DFT results

| Formula | Symmetry | System | Functional | Remark | Calculated E$_g$ (direct) [eV] | experiment |
|---|---|---|---|---|---|---|
| Sc2CaSnO6 | R3 | - | WC | - | 3.458 | - |
| ordered InTe$_{0.5}$Se$_{0.5}$ | No. 156 | - | GW (G0W0 from PBE) | - | 0.660 | - |
| HfGe$_2$SiO$_8$ | No. 12 | same cell size and shape as HfTi$_2$SiO$_8$ | vdW-DF-C09 | - | 1.700 | - |
| ordered Na$_{0.5}$Li$_{2.5}$P | No. 156 | +2% (0001) biaxial strain, out-of-plane dimension fixed | mBJ | - | 2.787 | - |
| BeZnO$_2$ | No. 156 | - | PBEsol | - | 1.051 | - |
| Hf1 O6 Sn1 Zr1 | P3m1 | - | PBE | - | 3.074 | - |
| AlYO3 | P3m1 | +2% biaxial strain in the (0001) plane | HSE06@PBE | - | 4.593 | - |
| NaMgAs | P4/nmm | -2.25% biaxial strain in the (001) plane | GW (G0W0 from PBE) | - | 1.773 | - |
| ordered Sn$_{0.1}$Si$_{0.4}$Ge$_{0.5}$ | No. 82 | - | PBEsol | - | 1.138 | - |
| K3Li3PAs | R3m | +0.8% biaxial strain in the (0001) plane | HSE06@PBE | - | 1.900 | - |
| MgIn$_2$HfO$_6$ | No. 187 | - | PBE | - | 0.359 | - |
| ordered Ga$_{1.5}$Al$_{0.5}$O$_3$ | No. 146 | -1.5% (0001) biaxial strain | HSE06@PBE | - | 5.013 | Ga1.5Al0.5O3 (alloy, monoclinic beta, C2/m): band gap = 5.15 eV (film, XPS energy loss onset) |
| Ga$_2$B$_2$N$_3$As | No. 25 | under 2 GPa | LDA | - | 1.227 | - |
| GaAl$_2$P$_3$ | No. 156 | same cell size and shape as GaAl$_2$As$_3$ | LDA (VWN) | - | 1.277 | - |
| AlIn$_5$N$_6$ | No. 157 | - | PBE | - | 0.209 | - |
| θ-Al2O3 | C2/m | +2.4% uniaxial strain along [001] | HSE06@PBE | - | 6.750 | unstrained Al2O3 (hR10, R-3c): band gap = 8.7 eV (ceramic, >99% purity) |
| SnC$_2$O$_6$ | No. 21 | - | HSE06@PBE | - | 4.280 | - |
| wurtzite InP | - | - | GW (G0W0 from LDA) | - | 1.281 | InP (P63mc): band gap = 1.42 eV (nanostructure, 300 K, photoluminescence) |
| AlBN$_2$ | No. 160 | - | HSEsol+SOC | - | 5.287 | - |
| Ta$_3$VO$_{10}$ | No. 38 | +1.6% (001) biaxial strain | HSEsol | - | 3.330 | - |
| In$_2$GaAlP$_4$ | No. 156 | - | LAK | - | 1.465 | - |
| ZnGeO$_2$ | No. 99 | - | LDA | - | 2.040 | - |
| ScAlN2 | R-3m | - | B3LYP | - | 4.333 | - |
| Bi2Sb4Te9 | P-3m1 | -4.5% biaxial strain in the (0001) plane | LDA | doubtful: the gap is so narrow that the bands may be crossed or inverted | 0.438 | - |
| ZnGaPS | No. 160 | -1% (0001) biaxial strain | WC | - | 1.904 | - |
| rock-salt KH | - | - | HSE06 | - | 4.253 | - |
| LiCuZrS$_3$ | No. 63 | - | WC | - | 0.462 | - |
| In$_2$GaAlAs$_2$P$_2$ | No. 25 | +3% [100]/[010] shear strain | HSE06@PBE | - | 1.583 | - |
| HfSi$_5$C$_6$ | No. 156 | - | HSE06@PBE | - | 2.080 | - |
| GeBiSb$_3$Te$_7$ | No. 156 | +3% (0001) biaxial strain | HSE06@PBE | doubtful: the step to a band edge, which was taken from another method's bands, may not hold here | 0.220 | - |
| ordered GaP$_{0.4}$As$_{0.6}$ | No. 44 | - | PBEsol | - | 0.927 | GaP0.4As0.6 (alloy, F-43m): band gap = 1.91 eV (300 K) |
| Na5Cl3Br2 | Immm | on the lattice of Ag5Cl3Br2 | PBEsol | - | 4.570 | - |